Calculated properties

At the DFT (PBE) level, orthorhombic ordered GeS0.5Se0.5 (space group Pmn21, orthorhombic) (applied [100]–[001] shear of +3.6%) shows a theoretical band gap of 0.89 eV. In experiments on unstrained GeS0.5Se0.5 (alloy, Pnma), the band gap is 1.28 eV (optical absorption).

According to revPBE, trigonal ordered AlP0.5As0.5 (space group P3m1, trigonal) has a volume of 22.6 Å³ per atom.

At the PET-MAD-S 1.6 (machine-learned potential) level, tetragonal TiBaO3 (space group P4mm, tetragonal) (-0.75% (100) biaxial strain) shows a volume of 12.8 Å³ per atom. Experiment gives unstrained TiBaO3 (P4mm) a volume of 12.86 Å³/atom (diffraction).

At the LAK level, B2 GaCo shows a volume of 12.0 Å³ per atom. Experiment gives GaCo (Pm-3m) a volume of 11.92 Å³/atom (diffraction).

At the PBE+D3(BJ) level, monoclinic magnesium zinc chloride Mg2ZnCl6 (space group C2/m, monoclinic) (-1% (100) biaxial strain) shows an energy relative to the unstrained cell of 0.950 meV/atom and a mean in-plane stress, positive in tension of -0.548 GPa.

According to RPBE, cubic intermetallic NiCu2 (space group Fm-3m, cubic) has a volume of 14.4 Å³ per atom.

According to DFT (PBEsol), orthorhombic TaSiCSn (space group Pmm2, orthorhombic) (-2.4% biaxial strain in (001), no Poisson relaxation) (remark: doubtful) has an energy relative to the unstrained cell of 17.75 meV/atom.

According to MACE-MPA-0 (machine-learned potential), cubic intermetallic LiCa2Ga (space group Fm-3m, cubic) has a shear modulus (Hill average) of 20.15 GPa, a Young's modulus (Hill average) of 47.84 GPa, an elastic constant C11 of 43.40 GPa, an elastic constant C12 of 16.51 GPa, an elastic constant C44 of 26.43 GPa and a Poisson's ratio (Hill average) of 0.187.

According to DFT (r2SCAN), 18R-ZnS has a theoretical band gap of 2.59 eV. In experiments on ZnS (phase not stated), the band gap is 3.8 eV (direct).

At the DFT (PBE) level, cubic AlSbO3 (space group Pm-3m, cubic) shows a shear modulus (Hill average) of 113.7 GPa, a Young's modulus (Hill average) of 284.3 GPa, an elastic constant C11 of 319.3 GPa, an elastic constant C12 of 124.8 GPa and an elastic constant C44 of 126.3 GPa.

According to GW (G0W0 from PBE), orthorhombic ordered Sc0.5In0.25Al0.25N (space group Cmmm, orthorhombic) (+2% axial strain in the [100] direction) has a theoretical smallest direct gap of 1.755 eV.

According to DFT (PBE), α-Bi has a density of 9.438 g/cm³, a mean distance to the nearest neighbour of 3.108 Å, a lattice constant a of 4.584 Å, a lattice constant c of 12.12 Å and a mean distance from the Bi site to its 6 nearest neighbours of 3.344 Å. Experimentally, Bi (R-3m) has a density of 9.8 g/cm³ (rhombohedral, 298 K) and a = 4.546, c = 11.862 Å (α, 298 K, hexagonal cell, average of several determinations).

According to PBE+U, trigonal silver cobalt gallium fluoride AgCoGaF6 (space group P321, trigonal) has a volume of 13.4 Å³ per atom.

At the PET-MAD-S 1.6 (machine-learned potential) level, tetragonal SnNaClBr2 (space group P4/mmm, tetragonal) shows a volume of 36.6 Å³ per atom.

At the HSE06@PBE level, orthorhombic ordered Ba0.5Sr0.5ZrO3 (space group Cmmm, orthorhombic) shows a theoretical smallest direct gap of 5.287 eV.

According to DFT (PBE), tetragonal ordered Ba0.5Sr0.5HfO3 (space group I-42m, tetragonal) (-2% (110) biaxial strain) has an energy relative to the unstrained cell of 13.76 meV/atom and a mean in-plane stress, positive in tension of -7.738 GPa.

According to DFT (PBE), AlCu (space group P-1) (-2% uniaxial strain along [001]) has a density of states within about 0.2 eV of the Fermi level of 0.217 states/eV per atom, an energy relative to the unstrained cell of 3.422 meV/atom and a uniaxial stress, positive in tension of -3.664 GPa.

At the DFT (PBE) level, PX-phase TiPbO3 (-1% axial strain in the [110] direction) shows a mean electron mass of 1.09 electron masses.

At the DFT (r2SCAN) level, PbTeO3 (space group P21/m) shows a shortest distance from Pb to its first shell of neighbours of 2.485 Å and a longest distance from Pb to its first shell of neighbours of 2.726 Å.

According to DFT (PBEsol), cubic magnesium copper manganese oxide MgCuMn4O8 (space group F-43m, cubic) (remark: doubtful) has a density of states within about 0.4 eV of the Fermi level of 0.480 states/eV per atom and a spin polarisation near the Fermi level of -86.29 %.

According to DFT (PBEsol), trigonal ordered Ta0.5Nb0.5MoCo4 (space group P3m1, trigonal) (+2% strain along [1-100], no Poisson relaxation) has a mean distance to the nearest neighbour of 2.438 Å, a shortest distance from Mo to its first shell of neighbours of 2.670 Å and a longest distance from Mo to its first shell of neighbours of 2.870 Å.

At the DFT (PBEsol) level, monoclinic scandium gallium oxide ScGa3O6 (space group Cm, monoclinic) (+3% (001) biaxial strain) shows a mean electron mass of 0.28 electron masses.

According to MACE-MPA-0 (machine-learned potential), La2YTi3O9 (space group P-3m1) (remark: without LO-TO splitting) has a top optical phonon of 669 cm⁻¹.

According to DFT (PBE), rhombohedral intermetallic CoAg2Al2 (space group R-3m, rhombohedral) (FM) has a net moment of 0.10 μB per atom.